Calculated properties

A neutral S vacancy (site 4 of 6) in HgZnS2 (space group Cm) (36-atom cell) was studied in DFT-PBE, where its average outward breathing displacement of the defect's nearest neighbours equals -0.071 Å and its greatest distance moved by any host atom equals 0.776 Å.
Neutral antisite Mg on the Sc sublattice in B2 MgSc (space group Pm$\bar{3}$m, No. 221) (32-atom cell) was studied in DFT-r2SCAN, where its average outward breathing displacement of the defect's nearest neighbours equals -0.015 Å and its greatest distance moved by any host atom equals 0.016 Å.
monoclinic InN$_{4}$Sc$_{2}$Y (space group P2/m, No. 10) was studied in DFT-PBEsol, where its calculated band gap equals 0.69 eV.
In the lab, bulk Na2Zn2S3 (C2/c) shows a band gap of 3.6 eV (powder, diffuse reflectance). The (010) surface of Na2Zn2S3 (space group P21/c) (7.1 Å film) was studied in DFT-PBE, where its calculated E$_{g}$ (direct) equals 2.435 eV.
MgCdZnS3 (space group C2221) was studied in PET-OMAD-S (machine-learned potential), where its K$_{0}$ equals 63 GPa.
The (111) face of L12-ordered Fe$_{3}$Pt (8.6 Å film) was studied in vdW-DF-cx, where its magnetic moment per atom equals 2.21 μB/atom.
Within DFT-PBE, a neutral vacant Ti site in tetragonal Hf$_{3}$N$_{4}$Ti (space group I4/mmm, No. 139) (32-atom cell, from the pure elements) is found to have an energy of formation of 1.64 eV.
A neutral Te vacancy in SnGeSTe (space group R3m) (28-atom cell) was studied in DFT-PBEsol, where its average outward breathing displacement of the defect's nearest neighbours equals -0.054 Å and its greatest distance moved by any host atom equals 0.594 Å.
Within PW91, the (110) face of tetragonal MgPb (space group P4/mmm, No. 123) (15.7 Å film) is found to have an electronic DOS in a window of about ±0.2 eV centered on the Fermi energy of 0.483 states/eV per atom.
orthorhombic C$_{3}$Ti$_{2}$V (space group Immm, No. 71) was studied in GFN1-xTB (tight binding), where its polycrystalline shear modulus in the Voigt-Reuss-Hill approximation equals 128.5 GPa, its aggregate Young's modulus Y (VRH) equals 330.9 GPa, its maximum zone-centre phonon frequency ω$_{max}$ of the modelled cell equals 592.9 cm-1, its energy of mixing ΔE$_{mix}$ (reference states: TiC and VC, both in space group Fm$\bar{3}$m) equals -132.0 meV/atom, its Poisson's ratio (Voigt–Reuss–Hill average) equals 0.287 and its longitudinal sound velocity v$_{l}$ (polycrystalline) equals 8.861 km s⁻¹.
cubic GaLi$_{3}$SrTe$_{4}$ (space group P$\bar{4}$3m, No. 215) was studied in DFT-PBE, where its a-axis lattice constant equals 6.604 Å.
rhombohedral BiSbSeTe$_{2}$ (space group R3m, No. 160) was studied in DFT-HSE06, where its calculated band gap equals 0.47 eV.
Within DFT-r2SCAN, a Ti-for-Ta substitution (site 1 of 2) in monoclinic NbP$_{3}$Ta$_{2}$ (space group C2, No. 5) (1 in 10) is found to have an electronic DOS in a window of about ±0.4 eV centered on the Fermi energy of 0.262 states/eV per atom.
monoclinic GeO$_{8}$Si$_{3}$ (space group C2, No. 5) was studied in DFT-r2SCAN, where its calculated band gap equals 5.51 eV.
Within DFT-PBE, a neutral Cs interstitial in CsInMoWO8 (space group P3m1) (36-atom cell) is found to have a calculated maximum gap around the Fermi energy of 3.490 eV and a calculated energy gap between occupied and unoccupied states of 0.199 eV.
The (001) face of monoclinic zirconium(IV) oxide (5.3 Å film) was studied in DFT-PBE, where its mean distance to the closest neighbouring atom equals 1.997 Å, its slab thickness between the outermost nuclei equals 4.515 Å and its minimum atomic pair distance r$_{min}$ equals 1.983 Å.